Simulation summary

According to r2SCAN meta-GGA, hexagonal GaEuBO4 in P63 has an atomic volume of 12 Å³ per atom. At the rev-vdW-DF2 level, rhombohedral Ba2PoI2 in R-3m shows an atomic volume of 49 Å³ per atom. At the r2SCAN meta-GGA level, CsTlF4 in I41/a shows an atomic volume of 20 Å³ per atom. At the r2SCAN meta-GGA level, tetragonal Mg3Li2NaN3 in I-4m2 shows an atomic volume of 11 Å³ per atom. According to DFT (PBE), rhombohedral TaCaN2 in R-3m has an atomic volume of 12 Å³ per atom. According to r2SCAN meta-GGA, orthorhombic Al4Gd in Imma has an atomic volume of 19 Å³ per atom. According to r²SCANh, tetragonal Ag2TlPS4 in I-42m has an atomic volume of 23 Å³ per atom. At the r2SCAN meta-GGA level, rhombohedral GdNaS2 in R-3m shows an atomic volume of 23 Å³ per atom. In the lab, it shows a volume of 23.11 Å³/atom (304 K, diffraction). At the DFT (PBE) level, hexagonal AlSrBO4 in P63 shows an atomic volume of 12 Å³ per atom. According to r2SCAN meta-GGA, K4CrAgAs3 in P21/m has an atomic volume of 31 Å³ per atom. According to r²SCAN+rVV10, α-CoI2 has an atomic volume of 31 Å³ per atom. At the DFT (PBE) level, cubic ULi3N3 in Pm-3m shows an atomic volume of 12 Å³ per atom. According to r2SCAN meta-GGA, orthorhombic VBa2O3N in Pnma has an atomic volume of 17 Å³ per atom. According to HSEsol, orthorhombic CdNaCsTe2 in Cccm has an atomic volume of 36 Å³ per atom. At the r²SCAN+rVV10 level, rhombohedral PdCaF6 in R-3 shows an atomic volume of 14 Å³ per atom. When it is measured, the volume is 14.18 Å³/atom (diffraction). According to DFT (PBE), cubic AlPd2Li in Fm-3m has an atomic volume of 14 Å³ per atom.